Computed values

Task: estimate the MACE-MPA-0 (machine-learned potential) result for MgNb2O6 (P-421m).
Answer: mean atomic volume 12.1 A^3/atom
When MgNb2O6 (Pbcn) is measured, the volume is 11.31 Å³/atom (diffraction).

Task: estimate the PBE result for zinc-blende GaP (F-43m).
Answer: mean atomic volume 20.8 A^3/atom
Measurements on it find a volume of 20.24 Å³/atom (diffraction).

Task: estimate the r2SCAN result for LuTe2 (P4/nmm).
Answer: DOS within ~0.2 eV of E_F 0.149 states/eV per atom

Task: estimate the PW91 result for Zn2SnSiO6 (R3) (+1.2% biaxial strain in the (0001) plane).
Answer: hole eff. mass (directional harmonic avg.) 2.566 mₑ

Task: estimate the PBEsol result for MAX-phase Ti2CGe (+3% uniaxial strain along [0001]).
Answer: mean atomic volume 13.2 A^3/atom

Task: estimate the PBEsol result for HfZr2TaSe8 (R3m) (at 4 GPa).
Answer: lattice parameter a 4.853 angstrom, length of lattice vector c 34.72 angstrom, crystallographic density D_x 8.258 g/cm3, average nearest-neighbor distance 2.625 angstrom and average of the 8 shortest interatomic distances from the Ta site 2.744 angstrom

Q: What does PBEsol give for ScTaO4 (P21) (remark: doubtful)?
A: The hole eff. mass (directional harmonic avg.) is 3.362 mₑ.

Task: estimate the PBE result for TiS (R-3m).
Answer: DOS within ~0.2 eV of E_F 0.821 states/eV per atom